Q: What does PBE+D3(BJ) give for ordered In0.5Ga0.5S0.25Se0.75 (P3m1, trigonal)?
A: The unit-cell edge length a is 3.847 Å, the cell parameter along the c axis is 16.29 Å, the density is 5.073 g/cc, the ⟨dNN⟩ is 2.541 Å, the shortest S–neighbor distance in the first coordination shell is 2.424 Å and the longest S bond length in the first coordination shell is 2.424 Å.

Task: estimate the DFT (PBE) result for Co5PdNi (Cm, monoclinic) (+1% biaxial strain in the (001) plane).
Answer: unit-cell edge length a 8.512 Å, unit-cell parameter b 2.579 Å, cell parameter along the c axis 7.482 Å, density 9.327 g/cc, ⟨dNN⟩ 2.468 Å and shortest Pd–neighbor distance in the first coordination shell 2.571 Å

Task: estimate the DFT (PBE) result for Ti3Ta2Nb2N7 (R3m).
Answer: unit-cell edge length a 3.059 Å, cell parameter along the c axis 53.38 Å, density 9.092 g/cc and ⟨dNN⟩ 2.159 Å

Task: estimate the DFT (PBE) result for ordered Ga0.5Al0.5P (R3m, rhombohedral) (-3% uniaxial strain along [1-100]).
Answer: unit-cell edge length a 3.816 Å, cell parameter along the c axis 19.16 Å, density 3.208 g/cc, ⟨dNN⟩ 2.355 Å, shortest Al–neighbor distance in the first coordination shell 2.354 Å and longest Al bond length in the first coordination shell 2.380 Å

Task: estimate the DFT (LDA) result for Ta6CN2 (P312, trigonal) (-1.2% uniaxial strain along [0001]).
Answer: unit-cell edge length a 5.292 Å, cell parameter along the c axis 4.824 Å, density 15.98 g/cc, ⟨dNN⟩ 2.138 Å, shortest Ta–neighbor distance in the first coordination shell 2.136 Å and longest Ta bond length in the first coordination shell 2.146 Å

Q: What does DFT (r2SCAN) give for Pt3GeSi (Cmcm, orthorhombic)?
A: The unit-cell edge length a is 3.266 Å, the unit-cell parameter b is 12.30 Å, the cell parameter along the c axis is 7.721 Å, the density is 14.69 g/cc, the ⟨dNN⟩ is 2.550 Å and the shortest Ge–neighbor distance in the first coordination shell is 2.569 Å.

Task: estimate the PBE+D3(BJ) result for Pt3SSe5 (P3m1, trigonal) (-1% biaxial strain in the (0001) plane).
Answer: unit-cell edge length a 3.704 Å, cell parameter along the c axis 14.53 Å, density 9.738 g/cc, ⟨dNN⟩ 2.495 Å, shortest Se–neighbor distance in the first coordination shell 2.502 Å and longest Se bond length in the first coordination shell 2.513 Å

Q: What does DFT (PBEsol) give for Ti3MoSi8 (C222) (-0.5% biaxial strain in the (001) plane)?
A: The unit-cell edge length a is 4.698 Å, the unit-cell parameter b is 8.118 Å, the cell parameter along the c axis is 8.503 Å, the density is 4.755 g/cc, the ⟨dNN⟩ is 2.508 Å and the shortest Si–neighbor distance in the first coordination shell is 2.495 Å.

Task: estimate the DFT (PBE) result for TiMoN2 (P3m1, trigonal) (-1.2% biaxial strain in the (0001) plane).
Answer: unit-cell edge length a 2.854 Å, cell parameter along the c axis 22.17 Å, density 7.297 g/cc, ⟨dNN⟩ 2.144 Å, shortest Mo–neighbor distance in the first coordination shell 2.175 Å and longest Mo bond length in the first coordination shell 2.190 Å

Task: estimate the DFT (PBEsol) result for SrMgOS (R3m, rhombohedral).
Answer: unit-cell edge length a 3.663 Å, cell parameter along the c axis 17.90 Å, density 3.833 g/cc and ⟨dNN⟩ 2.488 Å

Task: estimate the DFT (PBEsol) result for Ga3PAs2 (P3m1, trigonal).
Answer: unit-cell edge length a 3.949 Å, cell parameter along the c axis 9.675 Å, density 4.957 g/cc and ⟨dNN⟩ 2.400 Å

Task: estimate the PBE+U result for GdPt2C (P6_222, hexagonal).
Answer: unit-cell edge length a 5.322 Å and cell parameter along the c axis 8.169 Å

Task: estimate the PBE+D3(BJ) result for WReS2Se2 (Pm, monoclinic) (+4.5% biaxial strain in the (001) plane).
Answer: unit-cell edge length a 5.800 Å, unit-cell parameter b 3.328 Å, cell parameter along the c axis 12.16 Å, density 8.376 g/cc, ⟨dNN⟩ 2.447 Å and shortest S–neighbor distance in the first coordination shell 2.370 Å

Q: What does DFT (PBE) give for VNbCSi (R3m, rhombohedral)?
A: The unit-cell edge length a is 3.040 Å, the cell parameter along the c axis is 19.46 Å, the density is 5.884 g/cc and the ⟨dNN⟩ is 2.225 Å.

Task: estimate the DFT (PBEsol) result for MgHgZnTe3 (Imm2, orthorhombic) (-1% uniaxial strain along [010]).
Answer: unit-cell edge length a 4.463 Å, unit-cell parameter b 4.436 Å, cell parameter along the c axis 19.19 Å, density 5.883 g/cc, ⟨dNN⟩ 2.713 Å and shortest Zn–neighbor distance in the first coordination shell 2.650 Å

Task: estimate the DFT (PBEsol) result for Ga4Al3NAs6 (R3m, rhombohedral) (at 1.5 GPa).
Answer: unit-cell edge length a 3.889 Å, cell parameter along the c axis 66.37 Å, density 4.718 g/cc, ⟨dNN⟩ 2.322 Å and average nearest-neighbor distance at the 4-coordinate N site 2.188 Å

Task: estimate the DFT (PBEsol) result for SrAl2ZrO6 (R32, rhombohedral).
Answer: unit-cell edge length a 5.261 Å, cell parameter along the c axis 12.75 Å, density 5.360 g/cc and ⟨dNN⟩ 1.956 Å

Task: estimate the PBE+D3(BJ) result for zirconium(IV) selenide (P-3m1, trigonal) (at 2 GPa).
Answer: unit-cell edge length a 3.686 Å, cell parameter along the c axis 5.866 Å, density 5.994 g/cc, ⟨dNN⟩ 2.667 Å and average nearest-neighbor distance at the 6-coordinate Zr site 2.667 Å
In experiments on ZrSe2 (CdI2 type, P-3m1) at ambient pressure, a = 3.771, c = 6.148 Å. In experiments on ZrSe2 (hexagonal, P-3m1) at ambient pressure, the density is 5.48 g/cm³.

Task: estimate the DFT (PBE) result for Ho3Fe6Zn2 (Im-3m, cubic).
Answer: unit-cell edge length a 8.953 Å

Q: What does DFT (PBEsol) give for Lu2Sc2Si3 (P-6m2) (at 2 GPa)?
A: The unit-cell edge length a is 4.440 Å, the cell parameter along the c axis is 9.751 Å, the density is 5.227 g/cc, the ⟨dNN⟩ is 2.593 Å, the shortest Si–neighbor distance in the first coordination shell is 2.424 Å and the longest Si bond length in the first coordination shell is 2.671 Å.

Task: estimate the PBE+U result for CsMn2F6 (Fd-3m, cubic).
Answer: unit-cell edge length a 10.77 Å

Q: What does DFT (PBE) give for L10 MgIn (-1% biaxial strain in the (110) plane)?
A: The unit-cell edge length a is 3.257 Å, the cell parameter along the c axis is 4.387 Å, the density is 4.965 g/cc, the ⟨dNN⟩ is 3.165 Å, the shortest Mg–neighbor distance in the first coordination shell is 3.165 Å and the longest Mg bond length in the first coordination shell is 3.257 Å.
Experimentally, unstrained MgIn (NaBi type, P4/mmm) has a = 3.25, c = 4.39 Å.

Q: What does DFT (PBE) give for rhombohedral trinickel disulphide (-1.5% biaxial strain in the (0001) plane)?
A: The unit-cell edge length a is 5.637 Å, the cell parameter along the c axis is 7.215 Å, the density is 6.026 g/cc, the ⟨dNN⟩ is 2.224 Å, the shortest Ni–neighbor distance in the first coordination shell is 2.224 Å and the longest Ni bond length in the first coordination shell is 2.518 Å.
Measurements on unstrained Ni3S2 (R32) find a = 5.731, c = 7.119 Å (diffraction). Measurements on unstrained Ni3S2 (heazlewoodite, R32) find a density of 5.82 g/cm³.

Task: estimate the DFT (PBEsol) result for ordered Ta0.5Nb0.5N (Imm2, orthorhombic) (-3% biaxial strain in the (100) plane).
Answer: unit-cell edge length a 2.989 Å, unit-cell parameter b 5.558 Å, cell parameter along the c axis 4.922 Å, density 12.26 g/cc, ⟨dNN⟩ 2.163 Å and shortest N–neighbor distance in the first coordination shell 2.163 Å

Q: What does rev-vdW-DF2 give for Mn2PBr (R3m) (at 6 GPa)?
A: The unit-cell edge length a is 3.360 Å, the cell parameter along the c axis is 20.88 Å, the density is 5.387 g/cc, the ⟨dNN⟩ is 2.336 Å, the shortest P–neighbor distance in the first coordination shell is 2.173 Å and the longest P bond length in the first coordination shell is 2.173 Å.

Q: What does DFT (PBE) give for GeTiO3 (Amm2) (at 16 GPa)?
A: The unit-cell edge length a is 3.711 Å, the unit-cell parameter b is 5.424 Å, the cell parameter along the c axis is 5.533 Å, the density is 5.025 g/cc, the ⟨dNN⟩ is 1.851 Å and the shortest Ge–neighbor distance in the first coordination shell is 1.939 Å.

Task: estimate the DFT (PBEsol) result for Ti3C2Ge MAX phase (-2% uniaxial strain along [1-100]).
Answer: unit-cell edge length a 3.024 Å, cell parameter along the c axis 17.80 Å, density 5.592 g/cc, ⟨dNN⟩ 2.183 Å, shortest Ti–neighbor distance in the first coordination shell 2.056 Å and longest Ti bond length in the first coordination shell 2.177 Å
In the lab, unstrained Ti3C2Ge (P63/mmc) shows a = 3.084, c = 17.8 Å (powder, energy-dispersive XRD) and a density of 5.55 g/cm³ (theoretical density from lattice parameters).

Q: What does DFT (PBEsol) give for B1 barium monotelluride (-4.5% uniaxial strain along [111])?
A: The unit-cell edge length a is 6.942 Å, the density is 5.273 g/cc, the ⟨dNN⟩ is 3.471 Å, the shortest Te–neighbor distance in the first coordination shell is 3.471 Å, the longest Te bond length in the first coordination shell is 3.471 Å and the mean lateral strain ε_lat is 1.612 %.
Experiment gives unstrained BaTe (Fm-3m) a = 6.99 Å (powder, X-ray diffraction) and a density of 5.13 g/cm³ (298 K).

Q: What does DFT (PBE) give for Mn2NiAg (P4/mmm)?
A: The unit-cell edge length a is 2.871 Å, the cell parameter along the c axis is 7.035 Å, the density is 7.914 g/cc and the ⟨dNN⟩ is 2.614 Å.

Task: estimate the PBE+D3(BJ) result for TaWS2Se2 (P3m1, trigonal).
Answer: unit-cell edge length a 3.290 Å, cell parameter along the c axis 12.35 Å, density 8.418 g/cc, ⟨dNN⟩ 2.480 Å, shortest S–neighbor distance in the first coordination shell 2.426 Å and longest S bond length in the first coordination shell 2.451 Å

Task: estimate the DFT (r2SCAN) result for a sheet of SnO.
Answer: unit-cell edge length a 3.777 Å, ⟨dNN⟩ 2.225 Å and thickness between the outermost atoms 2.354 Å

Q: What does DFT (r2SCAN) give for ordered Hf0.8Zr0.2N (I4/mmm, tetragonal)?
A: The unit-cell edge length a is 3.198 Å, the cell parameter along the c axis is 22.68 Å, the density is 12.53 g/cc, the ⟨dNN⟩ is 2.251 Å, the shortest Hf–neighbor distance in the first coordination shell is 2.244 Å and the longest Hf bond length in the first coordination shell is 2.272 Å.